First-principles data

Q: What does r2SCAN+D4 give for a 2D sheet of InGaSSe (R3m) (4-layer stack)?
A: The calculated smallest direct gap is 1.241 eV.

Q: What does LDA give for a 2D sheet of 3R-molybdenum ditelluride (R3m) (2-layer stack)?
A: The calculated smallest direct gap is 1.029 eV.
Experiment gives bulk MoTe2 (P63/mmc) a smallest direct gap of 1.03 eV (room-temperature photoluminescence).